{"formula": "beta-quartz SiO2", "case": "under biaxial strain of -0.8% in the (0001) plane", "lab value": "unstrained SiO2 (amorphous, fused silica): band gap = 9.0 eV (298 K)", "xc": "PBE+D3", "computed band gap [eV]": 5.66}
{"formula": "monoclinic Sb2SeTe2", "sg": "No. 12", "lab value": "Sb2SeTe2 (alloy, R-3m): band gap = 0.24 eV (300 K, infrared transmission)", "xc": "r²SCAN+rVV10", "computed band gap [eV]": 0.00}
{"formula": "PtSn4-type IrSn4", "case": "biaxially strained by +1.5% in the (001) plane, cell otherwise fixed", "lab value": "unstrained IrSn4 (I41/acd): band gap = 0 eV (a metal, no gap)", "xc": "r2SCAN", "computed band gap [eV]": 0.00}
{"formula": "antifluorite Li2S", "xc": "PBE", "computed band gap [eV]": 3.39}
{"formula": "Ge2As2Te5", "sg": "P-3m1", "case": "at 3 GPa", "xc": "HSE06", "computed band gap [eV]": 0.25}
{"formula": "tetragonal KTcO4", "sg": "No. 88", "case": "under 3 GPa", "xc": "HSE06", "computed band gap [eV]": 4.67}
{"formula": "TiRuNi2Si8", "sg": "Cmmm", "case": "at 16 GPa", "xc": "r2SCAN", "computed band gap [eV]": 0.00}
{"formula": "rhombohedral CsICl2", "sg": "No. 166", "case": "applied [0001]–[1-100] shear of +3%", "xc": "PBE0@PBE", "computed band gap [eV]": 4.03}
{"formula": "tetragonal ZnO", "sg": "No. 136", "case": "under biaxial strain of +3% in the (001) plane", "lab value": "unstrained ZnO (P63mc): band gap = 3.28 eV (powder, 300 K, photoluminescence)", "xc": "GW (G₀W₀@PBE)", "computed band gap [eV]": 1.70}
{"formula": "PbO", "case": "2D form, ε_biax = +1.5% in plane", "xc": "HSE06@PBE", "computed band gap [eV]": 3.79}
{"formula": "TlBiS2", "sg": "R-3m", "case": "at 1.5 GPa", "lab value": "TlBiS2 (R-3m) at ambient pressure: band gap = 0.4 eV", "xc": "HSE06@PBE", "computed band gap [eV]": 0.74}
{"formula": "B2NSb", "sg": "C2/m", "xc": "rev-vdW-DF2", "remark": "doubtful: the cells may differ in a second way, such as a distortion that only some of them made, so their differences needn't come from the stated change", "computed band gap [eV]": 0.00}